Computed values

[HSE12s] Pt3Ag2Cu (P-3m1), +2% strain along the [11-20] axis, no transverse cell relaxation: density of states within about 0.2 eV of the Fermi level = 0.314 states/eV per atom, energy relative to the unstrained cell = 5.549 meV/atom, uniaxial stress, positive in tension = 5.759 GPa
[TM] Zr4FePd (P4/mmm): density of states within about 0.2 eV of the Fermi level = 0.968 states/eV per atom, spin polarisation near the Fermi level = -8.24 %, largest spin moment on one atom = 1.254 μB
[r²SCAN] Sc4RuAg3 (P4/mmm): density of states within about 0.2 eV of the Fermi level = 0.669 states/eV per atom
[HSE06] Hf4ZnGaN2 (P-6m2): density of states within about 0.2 eV of the Fermi level = 0.241 states/eV per atom
[optB86b-vdW] TaHfC2 (R3m): density of states within about 0.2 eV of the Fermi level = 0.433 states/eV per atom, mean Fermi velocity = 3.953 10⁵ m/s
[HSEsol] Sc2TiGa (P4/mmm), same cell size and shape as Sc2HfGa: density of states within about 0.2 eV of the Fermi level = 0.730 states/eV per atom, mean Fermi velocity = 3.901 10⁵ m/s
[HSE06] Rh5Pb3 (Cmmm): density of states within about 0.2 eV of the Fermi level = 0.424 states/eV per atom
[LDA] TbOF (P4/nmm): density of states within about 0.2 eV of the Fermi level = 3.489 states/eV per atom, spin polarisation near the Fermi level = -99.99 %, largest spin moment on one atom = 5.898 μB
[r²SCAN] In4GaP4Bi (Imm2): density of states within about 0.2 eV of the Fermi level = 0.059 states/eV per atom
[LDA] Mg3CuAl3Si2 (P-62m): density of states within about 0.2 eV of the Fermi level = 0.304 states/eV per atom
[LDA] Ta4WV (P4/mmm): density of states within about 0.2 eV of the Fermi level = 1.141 states/eV per atom
[rev-vdW-DF2] NiPt (R-3m): density of states within about 0.2 eV of the Fermi level = 1.517 states/eV per atom, mean Fermi velocity = 3.225 10⁵ m/s, spin polarisation near the Fermi level = -62.91 %, largest spin moment on one atom = 0.745 μB; vs measured: Ni0.5Pt0.5 (alloy, Fm-3m): ordered moment 0.28 μB (for Ni, magnetic diffuse neutron scattering)
[LDA (VWN)] half-Heusler MgAuSn: density of states within about 0.2 eV of the Fermi level = 0.347 states/eV per atom, mean Fermi velocity = 9.840 10⁵ m/s
[PBEsol] Pd7In (I4/mmm), uniaxial strain ε = +2% along [100]: density of states within about 0.2 eV of the Fermi level = 1.268 states/eV per atom, energy relative to the unstrained cell = 1.358 meV/atom, uniaxial stress, positive in tension = 1.503 GPa
[BEEF-vdW] V4W (R-3m), at 12 gigapascals: density of states within about 0.2 eV of the Fermi level = 1.421 states/eV per atom
[rev-vdW-DF2] AgBrCl (P21/m), +2% uniaxial strain along [010]: density of states within about 0.2 eV of the Fermi level = 0.717 states/eV per atom